First-principles data

AgSnSb (silver tin antimonide) in F-43m, (110) facet, 4.8 Å film by DFT (PBEsol) -> γ_surf 0.51 J/m^2
In4GaAs2Sb3 in I-4m2, (100) surface, 6.7 Å film by HSE06 hybrid DFT -> electron affinity 4.31 eV
MnB4 (manganese boride) in Pnnm, (010) facet, 10.7 Å film by mBEEF -> largest atomic spin magnetic moment 1.793 μ_B
Ru-Rh-Ni compound RuRhNi2 in I-4m2, (100) facet, 7.2 Å film by BLYP -> calculated band-gap energy 0.00 eV
Ti2VSi2Ge in Cmmm by TM -> DOS within ~0.4 eV of EF 0.651 states/eV per atom
YbVO4 (ytterbium vanadium oxide) in I41/amd by HSE06 hybrid DFT (remark: doubtful: the run may have ended in a false, metastable or unconverged electronic or spin state) -> calculated band-gap energy 0.00 eV; vs measured: band gap 3.79 eV (optical absorption)
Au-Ag compound Au3Ag2 in P4/m by PET-OMAD-S (machine-learned potential) (remark: without LO-TO splitting) -> highest phonon wavenumber at q = 0 (without LO–TO splitting) 154 cm^-1
(010)-oriented Pb2HgO2Cl2 surface in C2/m, 9.7 Å film by MS2 (remark: doubtful: it includes the strain energy of another functional's geometry) -> γ_surf 0.38 J/m^2
Ti4GaSn in P-6m2, (11-20) surface, 9.2 Å film by HSE06 hybrid DFT -> DOS within ~0.2 eV of EF 0.666 states/eV per atom
1T-TaS2 in P-3m1, point defect Na(Ta), 25% Na by DFT (PBEsol) -> DOS within ~0.4 eV of EF 0.321 states/eV per atom
Sr3TaNbO8 (strontium tantalum niobium oxide) in R3m by DFT (PBEsol) -> median of the optical transition energies 8.393 eV
ScHfRuCo in P4mm by r2SCAN meta-GGA (remark: without LO-TO splitting) -> highest phonon wavenumber at q = 0 (without LO–TO splitting) 281 cm^-1